Computed values

Formula; Space group; Case; Functional; Remark; Result; measured
B33 NiZr; -; -; DFT-PBE; -; calculated band gap 0.00 eV; band gap = 0 eV (CrB type, a metal, no gap)
AuPdSn₈; C222, no. 21; (010)-oriented surface, 5.8 Å film; DFT-PBEsol; -; work function Φ 4.20 eV; -
LiMg₂Sn; Cm, no. 8; -; DFT-PBE; doubtful: it includes the strain energy of another functional's geometry; ΔE_f -0.12 eV atom⁻¹; -
scheelite-type lutetium orthovanadate; I4₁/a, no. 88; neutral hydrogen interstitial (Hᵢ), 24-atom cell, from the pure elements; rSCAN; doubtful: it includes the strain energy of another functional's geometry; energy of formation 0.43 eV; -
WMnCo2P2; Pmn21; (100) surface, 7.1 Å film; DFT-r2SCAN; -; "electronic DOS in a window of about ±0.2 eV centered on the Fermi energy 0.691 states/eV per atom; spin polarization near the Fermi level -13.16 %; largest on-site spin moment 3.408 μB"; -
Ba2ZrSnO6; Fm-3m; -; rigid-ion Morse (force field); -; V/N 14.4 Å³ per atom; -
cubic double perovskite BYNO; -; -; LAK; doubtful: it includes the strain energy of another functional's geometry; ΔE_f -3.47 eV atom⁻¹; -
BrCaPSr; P4/mmm, no. 123; (110)-oriented surface, 12.3 Å film; DFT-r2SCAN; -; IP 3.39 eV; -
ordered InTe₀.₅Se₀.₅; P4/mmm, no. 123; -; DFT-PBE; -; electronic DOS in a window of about ±0.4 eV centered on the Fermi energy 0.444 states/eV per atom; -
strontium fluoride (SrF₂); -; (110)-oriented slab, about 8 Å thick; DFT-PBE; -; E_vac − E_CBM 0.98 eV; -
ordered In₀.₅Ga₀.₅S; R3m, no. 160; 2D slab, 1 layer; rev-vdW-DF2; doubtful; E_vac − E_CBM 4.62 eV; -
PbSe₄Sn₃; Pm-3m, no. 221; -; vdW-DF2; -; B_0 40 GPa; -
LaRuSi₃; I4mm, no. 107; -; rev-vdW-DF2; -; electronic DOS in a window of about ±0.2 eV centered on the Fermi energy 0.363 states/eV per atom; -
Nb3Sb; Pm-3n; -; DFT-r2SCAN; -; V/N 18.4 Å³ per atom; volume = 18.24 Å³/atom (diffraction)
C₂SiZr; R3m, no. 160; nitrogen substituting for carbon (NC) (next to 1 Si), under +3.6% of biaxial strain in the (0001) plane (on the ordered crystal's own axes), 1 in 14; DFT-PBE; doubtful: the moment doesn't fit the electron count, so bands are partly filled on this k-mesh; "calculated maximum gap around the Fermi energy 1.238 eV; calculated occupied-unoccupied gap 0.000 eV"; -
RuNiGe2; Pmn21; (010) surface, 17.0 Å film; DFT-PBE; -; surface energy 2.18 J/m²; -
Ti5V3Si8; Cmmm; neutral Si vacancy (next to 4 Si, 6 Ti and 2 V), 32-atom cell, from the pure elements; DFT-r2SCAN; -; energy of formation 1.91 eV; -
CoNi; R-3m; -; EAM (force field); -; V/N 11.0 Å³ per atom; -
Pb₃S₂Se₃Sn₂; R-3m, no. 166; (11-20)-oriented surface, 6.4 Å film; DFT-PBE; -; "average nearest-neighbor distance 2.730 angstrom; separation of the film's two opposite outermost atomic planes 5.634 angstrom; separation of the closest pair of atoms 2.533 angstrom"; -
ilmenite-type magnesium titanate; -; vanadium substituting for titanium, 1 in 8; SCAN; doubtful: it includes the strain energy of another functional's geometry; substitution energy 2.45 eV; -
Al2CS; R3m; P substituting for C, under -3.6% of biaxial strain in the (0001) plane (on the ordered crystal's own axes), 1 in 7; DFT-PBE; -; substitution energy 0.17 eV; -
zinc-blende Si₀.₅Ge₀.₅; -; -; DFT-PBE; -; V/N 22.1 Å³ per atom; -
AlAsBSb; R3m, no. 160; (11-20)-oriented surface, 5.8 Å film; WC; doubtful: it includes the strain energy of another functional's geometry; surface energy 0.23 J/m²; -
LaNbO₈Si₂; I-4m2, no. 119; (100)-oriented surface, 6.9 Å film; HSE06@PBE; -; E_vac − E_CBM 3.92 eV; -